Ge₂HgS₂ (R3̄m, no. 166) / HSE / calculated electronic band gap 0.61 eV
(110)-oriented beta-O₂Pt surface (Pnnm, no. 58), slab thickness = 9.5 Å / TASK / calculated electronic band gap 0.00 eV; vs experiment: O2Pt (P-3m1): band gap 1.8 eV (nanostructure, quoted from Jin et al.)
(0001)-oriented Ta₂W₅ surface (R3̄m, no. 166), slab thickness = 12.9 Å / HSE / calculated electronic band gap 0.00 eV
ordered CdS₀.₄Se₀.₆ (I4̄m2, no. 119) / r2SCAN+D3(BJ) / calculated electronic band gap 1.21 eV
Zr2Si2TeSe (P4mm) / GGA-PBEsol / calculated electronic band gap 0.00 eV
AgAuIn₂Mg₂Te₆ (P1, no. 1) / evGW0@r2SCAN / calculated electronic band gap 0.89 eV
ordered W₀.₆Mo₀.₄SSe (Cm, no. 8) / r2SCAN+D3(BJ)-ATM / calculated electronic band gap 1.11 eV
Cu₂MoSe₄ (P4̄2m, no. 111) / HSE / calculated electronic band gap 1.38 eV